Calculations on Cs2Ge2ICl2Br3 in P1 with DFT-PBEsol (remark: doubtful: the gap is so narrow that the bands may be crossed or inverted) yield a computed band gap of 0.11 eV.
When Si0.5Ge0.5 (alloy, amorphous) is measured, the optical gap is 1.45 eV (film, hydrogenated a-Si,Ge:H, about 50 at.% Ge, glow discharge, Tauc plot). Calculations on wurtzite Si0.5Ge0.5 (11-20) in P63mc, no. 186 (9.9-Å-thick slab passivated with hydrogen) with HSE06@PBE yield a computed band gap of 1.94 eV.
Calculations on ordered Sn0.5Si0.5C in P-4m2, no. 115 with WC yield a computed band gap of 1.05 eV.
In the lab, bulk PbS0.5Se0.5 (alloy, Fm-3m) shows a band gap of 0.33 eV (300 K). Calculations on ordered PbS0.5Se0.5 (11-20) in P3m1, no. 156 (8.4 Å thick film) with optB88-vdW yield a computed band gap of 0.88 eV.
Calculations on Mo3S3Te5V in Pm, no. 6 with r2SCAN+D3(BJ) yield a computed band gap of 0.00 eV.
As measured, SnO (P4/nmm) has an optical gap of 4.2 eV (nanostructure, 1 layer, electron energy-loss onset). With PBE+D3(BJ), we obtain for a sheet of alpha-SnO in P4/nmm (4 layers) a computed band gap of 0.27 eV.
Experimentally, bulk InS (orthorhombic, Pnnm) has a band gap of 2.11 eV (single crystal, 10 K, optical absorption). With PBEsol+D3, we obtain for the (010) surface of InS in Pnnm (10.7 Å film) a computed band gap of 0.00 eV.
With DFT-PBEsol, we obtain for ordered ZnS0.8Te0.2 (100) in I-4m2, no. 119 (3.9 Å thick film) (remark: doubtful: the cells may differ in a second way, such as a distortion that only some of them made, so their differences needn't come from the stated change) a computed band gap of 1.74 eV.